## cubic SiTe2 (silicon ditelluride) (Pa-3), +1.6% uniaxial strain parallel to [111]
HISS results
DOS within ~0.4 eV of EF: 0.443 states/eV per atom

## orthorhombic TiNb2MoS8 (Imm2), under an applied pressure of 0.5 GPa
DFT (LDA) results
DOS within ~0.4 eV of EF: 0.659 states/eV per atom

## monoclinic AgAuCu4 (C2/m), -1% uniaxial strain parallel to [010]
DFT-r2SCAN results
DOS within ~0.4 eV of EF: 0.267 states/eV per atom
energy difference ΔE with respect to the unstrained lattice: 0.271 meV/atom
uniaxial tensile stress (negative in compression): -0.498 GPa

## monoclinic PbHgTe2 (C2/m)
DFT-r2SCAN results
DOS within ~0.4 eV of EF: 0.306 states/eV per atom

## orthorhombic La4In5Se13 (Pbam)
DFT-r2SCAN results
DOS within ~0.4 eV of EF: 0.141 states/eV per atom
G_VRH: 23.91 GPa
E_VRH: 63.34 GPa
Poisson's ratio (Hill): 0.325
longitudinal wave speed cL in a polycrystal: 3.923 km s⁻¹
polycrystalline shear wave velocity: 1.998 km s⁻¹

## Cu10AlIn (P-62m), +2% biaxial strain in the (0001) plane, other dimensions held
rMS-RPBEl results
DOS within ~0.4 eV of EF: 0.291 states/eV per atom

## hexagonal YB2 (yttrium diboride) (P6/mmm), lattice parameters set to NpB2 values
PBEsol+SOC results
DOS within ~0.4 eV of EF: 0.491 states/eV per atom

## hexagonal Pd5AuSn3 (P63/mcm), under an applied pressure of 2.5 GPa
DFT-PBEsol results
DOS within ~0.4 eV of EF: 0.331 states/eV per atom

## Mg4Pd2GaAl (P-6)
DFT (LDA) results
remark: doubtful: the k-mesh, or the interpolation on it, may be too coarse
DOS within ~0.4 eV of EF: 0.291 states/eV per atom

## La3Rh4Si4 (Immm)
DFT-PBEsol results
DOS within ~0.4 eV of EF: 0.577 states/eV per atom

## Ta2Sn3S3Se7 (P3m1)
MS-B86bl results
DOS within ~0.4 eV of EF: 0.278 states/eV per atom

## tetragonal HfTaO4 (P4/nmm), under an applied pressure of 15 GPa
DFT-r2SCAN results
remark: doubtful: the average over energy may be far from the value at the Fermi level itself, and can even change the other way
DOS within ~0.4 eV of EF: 0.629 states/eV per atom

## orthorhombic MnAu2Ga (Pmmm)
PBEsol+SOC results
DOS within ~0.4 eV of EF: 0.498 states/eV per atom
largest single-site spin moment (m_max): 3.664 μB
largest absolute orbital contribution to an atom's magnetic moment: 0.021 μB

## triclinic C10H8Cl2AuI2N2 (P-1)
r2SCAN+D3(BJ)-ATM results
remark: doubtful: a missing or small moment may come from starting with too little spin, or none
DOS within ~0.4 eV of EF: 0.110 states/eV per atom

## Sn6Ge7Pb3 (Pm)
DFT-r2SCAN results
DOS within ~0.4 eV of EF: 0.180 states/eV per atom

## trigonal ordered SnZnSe1.75Te0.25 (P3m1), lattice parameters set to Hg4Zn4Se7Te values
AM05 results
DOS within ~0.4 eV of EF: 0.159 states/eV per atom

## V2Sn3Se10 (P-3m1), at 8 GPa
DFT-r2SCAN results
DOS within ~0.4 eV of EF: 0.348 states/eV per atom
near-EF spin polarization: 72.72 %
largest single-site spin moment (m_max): 1.529 μB

## hexagonal U2Fe3Al (P63/mmc)
DFT-r2SCAN results
remark: doubtful
DOS within ~0.4 eV of EF: 1.219 states/eV per atom
near-EF spin polarization: -34.74 %
G_VRH: 30.31 GPa
E_VRH: 83.08 GPa
C11: 143.2 GPa
C12: 120.3 GPa

## cubic TiTe2 (titanium(IV) telluride) (Pa-3)
DFT (LDA) results
DOS within ~0.4 eV of EF: 1.321 states/eV per atom
largest single-site spin moment (m_max): 0.000 μB
near-EF spin polarization: 32.84 %

## monoclinic NiWSe4 (P2/c)
rMGGAC results
remark: doubtful: the run may have ended in a false, metastable or unconverged electronic or spin state
DOS within ~0.4 eV of EF: 0.621 states/eV per atom

## tetragonal CoFe2Ni9 (P4/mmm), lattice parameters set to CoPd2Ni9 values
DFT-r2SCAN results
DOS within ~0.4 eV of EF: 0.811 states/eV per atom
near-EF spin polarization: -64.38 %
largest single-site spin moment (m_max): 3.190 μB

## tetragonal Cr5B3 (I4/mcm), [001]–[100] shear strain: +1.12%
TASK results
DOS within ~0.4 eV of EF: 0.734 states/eV per atom

## monoclinic WMo2TaO8 (P2/m), [100]–[001] shear strain: +3.38%
OFR2 results
DOS within ~0.4 eV of EF: 0.431 states/eV per atom

## Y2AsSb (P63/mmc)
SOGGA results
DOS within ~0.4 eV of EF: 0.244 states/eV per atom

## orthorhombic NiVO4 (Imma)
DFT-PBEsol results
DOS within ~0.4 eV of EF: 0.519 states/eV per atom
largest single-site spin moment (m_max): 0.000 μB
near-EF spin polarization: -0.17 %

## monoclinic Cr2TiNbN4 (P2/m), parallel magnetic moments
BEEF-vdW results
DOS within ~0.4 eV of EF: 0.421 states/eV per atom
near-EF spin polarization: -17.56 %
largest single-site spin moment (m_max): 2.192 μB

## orthorhombic Y4BSeS2 (Cmmm)
BLYP results
DOS within ~0.4 eV of EF: 0.298 states/eV per atom

## monoclinic Cr5NiS8 (P2/m)
OFR2 results
DOS within ~0.4 eV of EF: 0.381 states/eV per atom
near-EF spin polarization: 22.00 %
largest single-site spin moment (m_max): 3.170 μB

## orthorhombic Nb3Mo2Ru (Cmmm)
r2SCAN-L results
DOS within ~0.4 eV of EF: 0.584 states/eV per atom

## tetragonal Fe2B (iron hemiboride) (I4/mcm), parallel magnetic moments
DFT-r2SCAN results
DOS within ~0.4 eV of EF: 0.468 states/eV per atom
near-EF spin polarization: -42.33 %
largest single-site spin moment (m_max): 2.451 μB
observed: Fe2B (tetragonal CuAl2-type, I4/mcm): ordered moment 1.9 μB (for Fe)

## YSi3 (Pm-3m)
DFT-HSE06 results
DOS within ~0.4 eV of EF: 0.364 states/eV per atom

## monoclinic TaPt3Se8 (C2/m), [001] axis strained by +1.6%, remaining dimensions unchanged
HSE03 results
DOS within ~0.4 eV of EF: 0.226 states/eV per atom